Computed values

| Compound | Space group | experimental value | Theory | Remark | Volume per atom [Å3/atom] |
|---|---|---|---|---|---|
| La3Pt4Zn3Cd | Cm | - | PBEsol | - | 20.4 |
| Ta2WMo | P4mm | - | PBEsol | - | 16.5 |
| L12 Pt3Pb | Pm-3m | volume = 16.71 Å³/atom (diffraction) | LDA | - | 16.7 |
| B2 CsH | - | CsH (Fm-3m): volume = 32.40 Å³/atom (diffraction) | r2SCAN | - | 27.9 |
| HfVMnSi2 | C2/m | - | PET-OMat-S (machine-learned potential) | - | 14.5 |
| RhPtGe | F-43m | - | HSE06 | - | 15.7 |
| HfZrC | P3m1 | - | r2SCAN | - | 17.0 |
| MoIr2 | Pnma | - | MACE-MPA-0 (machine-learned potential) | - | 14.8 |
| Y6Rh5Ga | Immm | - | r2SCAN | - | 20.4 |
| ZrTi2N4 | Cmcm | - | PBEsol | - | 10.2 |
| Mo2Pd10Cu3Ag | Amm2 | - | MACE-MPA-0 (machine-learned potential) | - | 14.9 |
| TiSnS4 | P21/c | - | LDA | - | 18.5 |
| Sc2PtRh7In6 | Pm | - | r2SCAN | - | 16.6 |
| Rh2Ni2AsP | P4mm | - | r2SCAN | - | 12.5 |
| Zn4Ga5Al2 | C2/m | - | PBEsol | - | 16.6 |
| In6Ga4AsP5Sb4 | C2 | - | r2SCAN | - | 27.2 |
| SrCuSF | P4/nmm | volume = 16.94 Å³/atom (diffraction) | PBEsol | - | 16.2 |
| chalcopyrite CuBSe2 | I-42d | - | PBEsol | - | 16.6 |
| CoPt2Al4 | R-3m | - | PBEsol | - | 14.5 |
| SrAu2SnSe2S2 | C2 | - | r2SCAN | doubtful: it relaxed to a cell whose proportions differ from the given one's by over 8% | 27.8 |
| ordered LaSe1.5S0.5 | Imm2 | - | PBEsol | - | 27.7 |
| NbVMo2F12 | I4/mmm | - | r2SCAN | not the ground state; doubtful: two programs disagree under PBEsol | 16.8 |
| CoCuAl2 | Fm-3m | - | r2SCAN+rVV10 | - | 12.0 |
| Sn2TiSe6 | P-31m | - | rev-vdW-DF2 | - | 25.0 |
| Ba2Se3 | Cmc21 | - | MACE-MPA-0 (machine-learned potential) | - | 34.0 |
| In3Se2 | R-3m | - | PET-OMAD-S (machine-learned potential) | - | 25.7 |
| CsRbLi2Br4 | Imm2 | - | PBEsol+D3 | - | 31.7 |
| Ag2Hg4InGaSe8 | Pm | - | PET-OMat-S (machine-learned potential) | - | 29.1 |
| La4Y4Bi3Sb | I4mm | - | HISS | - | 32.2 |
| HfAl3 | Fmmm | - | MACE-MPA-0 (machine-learned potential) | - | 16.9 |
| Hf2Nb2C3 | C2/m | - | PBEsol | - | 13.1 |
| Sc6Rh5Ge | Immm | - | r2SCAN+rVV10 | - | 16.8 |